First-principles data

With HSEsol, we obtain for a neutral Ti_Bi center in Ti₄GeC₂Bi in P6̄m2 (32 atoms/cell) a density of states N(E) averaged over approximately EF ± 0.4 eV of 0.432 states/eV per atom.
With optPBE-vdW, we obtain for a neutral V_Ti center (next to 4 Cu, 4 Ti and 4 Zn) in Ti₃CuZn₂ intermetallic in P4/mmm (24 atoms/cell) a density of states N(E) averaged over approximately EF ± 0.4 eV of 1.195 states/eV per atom.
With r2SCAN, we obtain for a Si_C center (site 1 of 2) in Hf₄NbC₂N₃ in Cm (1 of 6 replaced) a density of states N(E) averaged over approximately EF ± 0.4 eV of 0.275 states/eV per atom.
Calculations on La12Y3In in P4/mmm with PBEsol yield a density of states N(E) averaged over approximately EF ± 0.4 eV of 1.408 states/eV per atom.
With PBEsol, we obtain for Pt₅Cu₃ intermetallic in R3̄m a density of states N(E) averaged over approximately EF ± 0.4 eV of 0.763 states/eV per atom.
Calculations on Ba₃Ir₄In₄ intermetallic in I4̄2m with MS0 yield a density of states N(E) averaged over approximately EF ± 0.4 eV of 0.692 states/eV per atom.
Calculations on a Bi_Se center (6-fold site) in BaCu₄Se₃ (barium copper selenide) in Cmcm (1 of 12 replaced) with PBEsol yield a density of states N(E) averaged over approximately EF ± 0.4 eV of 0.232 states/eV per atom.
With HSE12s, we obtain for a neutral Zn-on-W antisite in WRu2Zn in Fm-3m (32-atom cell) a density of states N(E) averaged over approximately EF ± 0.4 eV of 0.280 states/eV per atom.
Calculations on an Al_Nb center in Nb₃S₄ (niobium sulfide) in P6₃/m (1 of 12 replaced) with r2SCAN+rVV10 yield a density of states N(E) averaged over approximately EF ± 0.4 eV of 0.293 states/eV per atom.
Calculations on Zr₃AlN (zirconium aluminum nitride) in Cmcm with MS-PBEl yield a density of states N(E) averaged over approximately EF ± 0.4 eV of 0.579 states/eV per atom.
With MS-B86bl, we obtain for Bi substituting for V in CV2 in P-3m1 (1 in 18) a density of states N(E) averaged over approximately EF ± 0.4 eV of 0.522 states/eV per atom.
Calculations on TiPd2In in Fm-3m with HSE06 yield a density of states N(E) averaged over approximately EF ± 0.4 eV of 0.582 states/eV per atom.
With r2SCAN, we obtain for Ni₇GaP₂ (nickel gallium phosphide) in I4/mmm a density of states N(E) averaged over approximately EF ± 0.4 eV of 0.510 states/eV per atom.
Calculations on PtPd₄Ag₄ intermetallic in I4/mmm with r2SCAN yield a density of states N(E) averaged over approximately EF ± 0.4 eV of 0.587 states/eV per atom.
With PBEsol, we obtain for UPdSn intermetallic in P6₃/mmc a density of states N(E) averaged over approximately EF ± 0.4 eV of 1.478 states/eV per atom, an electron spin polarization in an energy window around EF of 48.96 % and a highest spin magnetic moment among all atomic sites of 2.136 μ_B. Experimentally, UPdSn (antiferromagnetic phase, P63mc) has an ordered moment of 2 μB (for U).
With TASK, we obtain for an As_S center (site 2 of 5) in NbW₂S₅Te in Cm (As doping level: 10%) a density of states N(E) averaged over approximately EF ± 0.4 eV of 0.404 states/eV per atom.